| crystal | symmetry | system | method | remark | result | experiment |
|---|---|---|---|---|---|---|
| stannite CdCu2SiTe4 | I-42m, No. 121 | (110) plane strained biaxially by -1.2% | revPBE0 | - | calculated smallest valence-to-conduction band gap at the same k-point 1.948 eV | - |
| Al2GaSe3 | C2/m, No. 12 | - | r²SCANh | - | calculated smallest valence-to-conduction band gap at the same k-point 2.815 eV | - |
| WZ AsGa | - | [0001]–[1-100] shear strain: +3.6% | PBEsol+D3(BJ) | - | calculated smallest valence-to-conduction band gap at the same k-point 0.581 eV | unstrained AsGa (F-43m): band gap 1.42 eV (300 K, bulk) |
| ordered CsBa0.5Sr0.5TeF | P4mm, No. 99 | 3 GPa | GW (G0W0 from HSE06) | - | calculated smallest valence-to-conduction band gap at the same k-point 2.642 eV | - |
| InAl4N2P3 | R3m | +2% biaxial strain in the (0001) plane | hybrid DFT (HSE06) | - | calculated smallest valence-to-conduction band gap at the same k-point 0.723 eV; ΔE vs. the undeformed cell 9.237 meV atom⁻¹; ⟨σ_∥⟩ (tension positive) 4.092 GPa | - |
| Si5Sn | P2/c, No. 13 | - | SCAN0 | - | calculated smallest valence-to-conduction band gap at the same k-point 1.528 eV | - |
| wurtzite SeZn | - | - | r²SCANh | - | calculated smallest valence-to-conduction band gap at the same k-point 2.448 eV | band gap 2.8 eV (wurtzite) |
| Bi3O16SbV4 | P2, No. 3 | (100) plane strained biaxially by -1.6% | DFT (PBEsol) | - | calculated smallest valence-to-conduction band gap at the same k-point 1.897 eV | - |
| ClI2Na3 | Imm2, No. 44 | - | hybrid DFT (HSE06) | - | calculated smallest valence-to-conduction band gap at the same k-point 4.661 eV | - |
| As2O8PbTi | C2/m, No. 12 | - | hybrid DFT (HSE06) | - | calculated smallest valence-to-conduction band gap at the same k-point 4.135 eV; harmonic average of the effective mass of holes over crystal directions 1.127 m0 | - |
| In2Al2Ga2Te5Se | Cm | +4.5% uniaxial strain along [010], other dimensions held | HSE06+D3 | - | calculated smallest valence-to-conduction band gap at the same k-point 1.409 eV; ΔE vs. the undeformed cell 11.97 meV atom⁻¹; uniaxial stress (+ tensile, − compressive) 2.717 GPa | - |
| S2Se4Sn2Ti | P3m1, No. 156 | 3 GPa | r²SCAN+rVV10 | doubtful: the gap is so narrow that the bands may be crossed or inverted | calculated smallest valence-to-conduction band gap at the same k-point 0.437 eV | - |
| BBrO3Pb2 | P321, No. 150 | - | hybrid DFT (HSE06) | - | calculated smallest valence-to-conduction band gap at the same k-point 4.429 eV; Voigt–Reuss–Hill shear modulus 14.63 GPa; VRH-averaged elastic modulus E 37.96 GPa; elastic tensor component C11 71.15 GPa; elastic tensor component C12 38.11 GPa; elastic tensor component C13 13.70 GPa | band gap 3.33 eV (UV absorption edge) |
| SbNS2Cl6 | Immm | at 6 GPa | r²SCAN+D3(BJ) | - | calculated smallest valence-to-conduction band gap at the same k-point 1.348 eV | - |
| BeCu2GeS4 | I-4, No. 82 | (001) plane strained biaxially by -0.5% | HSE12s | - | calculated smallest valence-to-conduction band gap at the same k-point 2.767 eV; median of the optical transition energies 7.098 eV | - |
| InSSc3Te5 | Cm, No. 8 | - | DD-r²SCANH | - | calculated smallest valence-to-conduction band gap at the same k-point 1.329 eV | - |
| Cl5HSi2 | P21/c, No. 14 | 1.5 GPa | vdW-DF2 | - | calculated smallest valence-to-conduction band gap at the same k-point 4.651 eV | - |
| AuO2Sr | C2/m, No. 12 | -1.5% [010] uniaxial strain | GW (G0W0 from LDA) | - | calculated smallest valence-to-conduction band gap at the same k-point 3.228 eV | - |
| GeIn4P2Te | I-42m, No. 121 | - | B1WC | - | calculated smallest valence-to-conduction band gap at the same k-point 0.559 eV | - |
| Ga2N7Sc3Y2 | R3m, No. 160 | - | hybrid DFT (HSE06) | - | calculated smallest valence-to-conduction band gap at the same k-point 2.123 eV | - |
| Sr2ScAuO6 | Fm-3m | at 3 GPa | PBEsol0 | - | calculated smallest valence-to-conduction band gap at the same k-point 4.019 eV | - |
| C12H10Cl2ZnN2O4 | P-1 | +1.5% uniaxial strain along [100] | HSE06+D3 | - | calculated smallest valence-to-conduction band gap at the same k-point 3.994 eV; ΔE vs. the undeformed cell 0.121 meV atom⁻¹; uniaxial stress (+ tensile, − compressive) 0.424 GPa | - |
| CaCu2SiTe3S | Pc | - | hybrid DFT (HSE06) | - | calculated smallest valence-to-conduction band gap at the same k-point 2.337 eV; median of the optical transition energies 5.049 eV | - |
| Sn2GeSi | I-42d | - | r²SCANh | - | calculated smallest valence-to-conduction band gap at the same k-point 0.705 eV | - |
| Al2AsBiH2Rb2 | Pm, No. 6 | -0.8% [010] uniaxial strain | hybrid DFT (HSE06) | - | calculated smallest valence-to-conduction band gap at the same k-point 1.925 eV; ΔE vs. the undeformed cell 0.317 meV atom⁻¹; uniaxial stress (+ tensile, − compressive) -0.464 GPa | - |
| GaNaO4Pb2 | I-42m, No. 121 | at the lattice parameters of NaCd2GaO4 | HSE12 | - | calculated smallest valence-to-conduction band gap at the same k-point 2.297 eV | - |
| C5H4N2S2 | P21/m, No. 11 | - | r²SCAN+D3(BJ) | - | calculated smallest valence-to-conduction band gap at the same k-point 0.775 eV | - |
| ClLa2NO | P3m1, No. 156 | at the lattice parameters of Ac2NOCl | DFT (PBEsol) | - | calculated smallest valence-to-conduction band gap at the same k-point 2.396 eV | - |
| ordered Hf0.5Zr0.5O2 | P21/c, No. 14 | - | HSE06@PBE | - | calculated smallest valence-to-conduction band gap at the same k-point 5.686 eV | - |
| Al2GaN6Sc3 | Cm, No. 8 | +1.6% [001] uniaxial strain | AM05 | - | calculated smallest valence-to-conduction band gap at the same k-point 2.742 eV | - |
| Na2BaSrB2O6 | Cm | +2% biaxial strain in the (100) plane | DFT (r2SCAN) | - | calculated smallest valence-to-conduction band gap at the same k-point 4.284 eV | - |
| MgTe | P42/mnm, No. 136 | - | WC | - | calculated smallest valence-to-conduction band gap at the same k-point 2.349 eV | MgTe (F-43m): band gap 3.5 eV (quoted in the Experimental column of Table 1) |